Calculated properties

- ZrYSb (P4/nmm, No. 129): HSE12s density of states within about 0.4 eV of the Fermi level 0.685 states/eV per atom
- InMgCsBr2Cl4 (C2, No. 5): r²SCAN formation energy -1.80 eV/atom
- ordered In0.2Ga0.8Sb (R3m, No. 160), at 6 GPa: r²SCAN volume 27.4 Å³/atom
- rhombohedral barium titanium oxide (R3m, No. 160): GGA-PBEsol volume 12.7 Å³/atom [experiment: volume 12.84 Å³/atom (diffraction)]
- PdIr2Si2 (P-3m1): OFR2 formation energy -0.54 eV/atom
- Sc2InAl3Sb6 (Pm): PET-OMat-S (machine-learned potential) lowest optical phonon at the zone centre (negative if imaginary) 29.78 cm⁻¹
- Mo3Ru2N5 (P-6m2, No. 187): PET-MAD-S 1.6 (machine-learned potential) volume 10.4 Å³/atom
- Zn2Cd3S3Se2 (R3m, No. 160): GGA-PBEsol (remark: without LO-TO splitting) highest zone-center phonon 326 cm-1
- ordered MgSe0.5Te0.5 (P4/mmm, No. 123): WC lowest optical phonon at the zone centre (negative if imaginary) 40.22 cm⁻¹
- Bi2Te2Se (Immm, No. 71): DFT-LDA computed band gap 0.00 eV [experiment: Bi2Te2Se (R-3m): band gap 0.3 eV]
- InB3N4 (P-4m2, No. 115): MACE-MPA-0 (machine-learned potential) volume 7.9 Å³/atom
- GaIn3S2Te4 (P1, No. 1): GGA-PBEsol volume 31.5 Å³/atom